First-principles data

PBEsol+DMFT gives TiWMn (I4mm) (biaxial ε_∥ = -1%, (110) plane) a calculated energy band gap of 0.00 eV.
rev-vdW-DF2 gives RuCoCuAl (P4mm) ([001], [110] shear strain component = +6.75%) a calculated energy band gap of 0.00 eV.
r2SCAN+rVV10 predicts that NbSn2SSe5 (P3m1) (at a pressure of 1.5 GPa) has a calculated energy band gap of 0.00 eV.
HSEsol predicts that Ruddlesden-Popper Ba2ZrO4 (I4/mmm) has a calculated energy band gap of 4.53 eV.
DFT-PBEsol gives CsMg2I5 (C2) a calculated energy band gap of 3.38 eV.
In experiments on Li6PS5Cl (F-43m), the band gap is 3.88 eV (powder, UV-vis diffuse reflectance). sX-LDA gives Li6PS5Cl argyrodite a calculated energy band gap of 2.98 eV.
DFT-HSE06 gives BiF3 (Fm-3m) a calculated energy band gap of 5.79 eV.
In the lab, unstrained Au (Fm-3m) shows a band gap of 0 eV (a metal, no gap). DFT-PBEsol predicts that Au (Fm-3m) (-1.2% uniaxial strain along [110]) has a calculated energy band gap of 0.00 eV.
DFT-HSE06 predicts that RbKC2O2 (Cmcm) (-3% uniaxial strain parallel to [010]) has a calculated energy band gap of 3.51 eV.
DFT-r2SCAN gives Ba3HfMn2O9 (P-3m1) a calculated energy band gap of 1.74 eV.
DFT-PBEsol gives CoNiV2Sb4 (P-3m1) (biaxial ε_∥ = -0.75%, (0001) plane) a calculated energy band gap of 0.00 eV.
evGW0@PBEsol predicts that K3Ag3SbAs (R3m) (at a pressure of 1.5 GPa) has a calculated energy band gap of 1.68 eV.
TM predicts that Hf3TiP4 (P-6m2) (P-6m2-ordered, unlike-pair fraction 50%) has a calculated energy band gap of 0.00 eV.
B1WC gives Sr4CaO5 (I4/m) a calculated energy band gap of 4.66 eV.
Experiment gives ZnF2 (P42/mnm) a band gap of 7.0 eV. HISS predicts that ZnF2 (Fm-3m) has a calculated energy band gap of 7.13 eV.
WC gives Mn2ZnGa (P4/mmm) a calculated energy band gap of 0.00 eV.